| crystal | space group | case | method | theoretical band-gap energy [eV] | experiment |
|---|---|---|---|---|---|
| InAlS3 | P6_3/mmc | - | DFT-PBEsol | 1.12 | - |
| Co5SbO12 | C2/m | +2.25% shear strain between [010] and [001] | PBE+D3(BJ) | 0.00 | - |
| ZrWSi4 | C2/m | with the lattice vectors of NbWSi4 | DFT (LDA) | 0.00 | - |
| wurtzite CdTe | P63mc | at 2 GPa | PBE+D3(BJ) | 0.91 | CdTe (P63mc): band gap = 1.47 eV (film, UV-Vis absorption) |
| MgZnO2 | Cm | at 6 GPa | DFT-PBEsol | 1.99 | Mg0.5Zn0.5O (alloy): band gap = 4.5 eV (film, metastable solid solution) |
| ZrTi3O8 | C222 | - | GFN1-xTB (tight binding) | 1.73 | - |
| PbSi4C3Ge2 | R3m | at 8 GPa | GFN1-xTB (tight binding) | 0.00 | - |
| Cs4BiTaCl12 | R-3m | - | WC | 1.05 | - |
| CsRbH2 | P4/mmm | - | PBE+SOC | 2.20 | - |
| InGa3O6 | R3 | under biaxial strain of +1% in the (0001) plane | HSE06@PBE | 3.89 | (In0.25Ga0.75)2O3 (alloy): band gap = 4.55 eV (PLD film) |
| Be5CdO6 | Cm | with the lattice vectors of Be5ZnO6 | DFT (LDA) | 3.52 | - |
| WReO6 | Cmmm | - | DFT (r2SCAN) | 0.00 | - |
| gallium(II) sulfide | - | 2D slab, +0.5% in-plane uniaxial strain perpendicular to the shortest lattice vector | HSE06@PBE | 3.18 | - |
| MgCdHg3ZnTe6 | P1 | - | DFT (LDA) | 0.18 | - |
| InGa2AlP4 | Amm2 | under biaxial strain of -3% in the (100) plane | DFT (LDA) | 0.88 | - |
| SiGe | Pm | - | hybrid DFT (HSE06) | 0.86 | Si0.5Ge0.5 (alloy, amorphous): optical gap = 1.45 eV (film, hydrogenated a-Si,Ge:H, about 50 at.% Ge, glow discharge, Tauc plot) |